Computed values

Within PET-OMAD-S (machine-learned potential), monoclinic HfO₅W (C2/m) (-0.5% uniaxial deformation along [001]) is found to have a mean atomic volume of 14.0 Å³/atom. Within PBEsol, CaMg2NiSe4 (Fmmm) (remark: doubtful: it relaxed to a cell whose proportions differ from the given one's by over 8%) is found to have a magnetic moment per atom of 0.00 Bohr magnetons per atom. Within HSE06, tetragonal Br₅Cs₂HfI (I4mm) ((110)-plane biaxial strain: +1%) is found to have a calculated min. direct gap of 3.921 eV, a hole effective mass (harmonic mean over directions) of 1.062 m_e, an E_strained − E_unstrained of 0.218 meV per atom and an average in-plane normal stress (+ tensile, − compressive) of 0.114 GPa. Within mBEEF, orthorhombic Cu₂MnPd₄Pt₂ (Imm2) is found to have a magnetic moment per atom of 0.51 Bohr magnetons per atom. Within N12-SX, CdHg3Mg4S2Se6 (Cm) is found to have a calculated min. direct gap of 1.180 eV. Within HSE06, tetragonal Ag₄O₅Se (I4/m) (in the Ag₄TeO₅ lattice) is found to have a calculated E_gap of 0.64 eV. Within v2-sregTM, cubic Fe₃Sn (Pm3̄n) is found to have an electronic density of states near the Fermi level (within about 0.2 eV) of 0.567 states/eV per atom, a spin polarization around the Fermi energy of -41.20 % and a largest local spin magnetic moment μ_spin of 2.656 μ_B. Experimentally, Fe3Sn (P63/mmc) has an ordered moment of 2.27 μB (single crystal, for Fe, 2 K, SQUID saturation magnetisation per Fe). Nb2Ru (I4/mmm) was studied in LDA, where its mean atomic volume equals 16.1 Å³/atom. Within PBEsol, BeMg4Te5 (I-4) is found to have a static ε_r of 8.3. Within HSE06, tetragonal AgCdY₂ (P4/mmm) ((001)-plane biaxial strain: +3.6%) is found to have a calculated E_gap of 0.00 eV. hexagonal MnNi₇ (P6̄m2) was studied in HISS, where its calculated E_gap equals 0.00 eV. Within HSE06, Mg2SiGeP2As2 (P1) (P1 order with 50% unlike pairs) is found to have a heat of formation of -0.40 eV/atom.